Within SevenNet-0 (machine-learned potential), Ge5Si (Imm2) (+1% biaxial strain in the (001) plane) is found to have a volume of 23.2 Å³/atom. Within PBEsol, KMgP (P4/nmm) (-4.5% biaxial strain in the (110) plane, other dimensions held) is found to have a static dielectric constant of 10.1. Within PBE+U, Bi2Co2Al2O9 (Pbam) is found to have a net magnetic moment of 0.00 μB/atom. ordered Hf0.25Ti0.75O2 (Cm) (-1% biaxial strain in the (100) plane) was studied in GFN1-xTB (tight binding) (remark: doubtful), where its hole mass (harmonic mean over directions) equals 3.632 m_e. AuGeLu (P6_3mc) (-0.5% uniaxial strain along [0001]) was studied in MACE-MPA-0 (machine-learned potential), where its volume equals 20.2 Å³/atom. Measurements on unstrained AuGeLu (P63mc) find a volume of 19.68 Å³/atom (diffraction). GeSi2N4 (Pm) was studied in PET-MAD-S 1.6 (machine-learned potential), where its volume equals 11.0 Å³/atom. C2V3 (Pnma) was studied in LDA (remark: doubtful: it includes the strain energy of another functional's geometry), where its formation energy equals -0.52 eV/atom. Within GW (G₀W₀@PBEsol), wurtzite AlN (P63mc) is found to have a calculated smallest direct gap of 5.768 eV. In the lab, it shows a band gap of 6.2 eV (adamantine, 300 K). Within rVV10, ordered GeTe0.5Se0.5 (Pmc2_1) (-1.2% biaxial strain in the (001) plane) is found to have a lattice constant a of 4.084 Å, a lattice constant b of 4.491 Å, a lattice constant c of 11.94 Å, a density of 5.337 g/cm³, a mean distance to the nearest neighbour of 2.665 Å and a shortest distance from Ge to its first shell of neighbours of 2.589 Å. Within PBE, wurtzite CdS is found to have a shear modulus (Hill average) of 17.20 GPa, a Young's modulus (Hill average) of 46.65 GPa, an elastic constant C11 of 78.57 GPa, an elastic constant C12 of 45.24 GPa and an elastic constant C13 of 37.76 GPa. Experiment gives CdS (P63mc) a shear modulus of 15 GPa (hexagonal, 293 K, polycrystal average from single-crystal data), a Young's modulus of 42 GPa (hexagonal, polycrystal, 293 K), a C11 of 90.7 GPa, a C12 of 52.12 GPa (hexagonal, single crystal) and a C13 of 46.2 GPa (hexagonal, single crystal, constant electric field). Within PBE, F3In (Pm-3m) is found to have a lowest optical phonon at the zone centre (negative if imaginary) of 103.1 cm⁻¹, a mean electronic relative permittivity of 2.120, a long-wavelength refractive index (mean over directions) of 1.456 and a birefringence (extraordinary less ordinary index) of 0.000. Experimentally, F3In (R-3c) has a refractive index of 1.453 (at 589 nm). AlNi (Amm2) (started as Pm) was studied in revPBE, where its formation energy equals -0.45 eV/atom. Experiment gives AlNi (cubic, Pm-3m) a formation enthalpy of -118.4 kJ/mol (298 K). ordered EuS0.5Te0.5 (P4/mmm) was studied in WC, where its net magnetic moment equals 3.49 μB/atom. Within PET-OMat-S (machine-learned potential), BCoFe (Ima2) is found to have a volume of 8.9 Å³/atom. Within PET-OMat-S (machine-learned potential), Ge6Si5Sn (Pm) (+3.6% shear strain between [010] and [100]) is found to have an energy relative to the unstrained cell of 4.554 meV/atom and a shear stress of 1.742 GPa. Within PBE+U, Ba3Cr2O9V (P6_3/mmc) is found to have a lattice constant a of 5.695 Å and a lattice constant c of 13.99 Å. body-centered cubic Pd was studied in GFN1-xTB (tight binding), where its energy relative to the hcp structure equals 0.71 meV/atom. Within PBEsol, PdPtSi2 (P2_1/m) (-3% biaxial strain in the (010) plane) is found to have a lattice constant a of 5.376 Å, a lattice constant b of 3.684 Å, a lattice constant c of 5.799 Å, a density of 10.34 g/cm³, a mean distance to the nearest neighbour of 2.402 Å and a shortest distance from Pd to its first shell of neighbours of 2.398 Å. GaBNP (P-6m2) was studied in PBE+D3(BJ), where its volume equals 15.4 Å³/atom. Mn2CoFeGe2 (P-6m2) was studied in MACE-MPA-0 (machine-learned potential), where its lowest optical phonon at the zone centre (negative if imaginary) equals -78.58 cm⁻¹. Within PET-OMat-S+D3(BJ) (machine-learned potential), wurtzite SZn (+1.5% uniaxial strain along [0001]) is found to have a volume of 19.6 Å³/atom. Experimentally, unstrained SZn (P63mc) has a volume of 19.81 Å³/atom (diffraction). Within SevenNet-l3i5 (machine-learned potential), Nb2As3 (C2/m) is found to have a bulk modulus of 93 GPa. CuC5N3H4S (P2_1) (+0.5% biaxial strain in the (001) plane) was studied in r2SCAN+D3(BJ), where its calculated smallest direct gap equals 1.461 eV. Within AM05, Co2Hf (Fd-3m) (-1.5% biaxial strain in the (001) plane) is found to have a net magnetic moment of 0.13 μB/atom.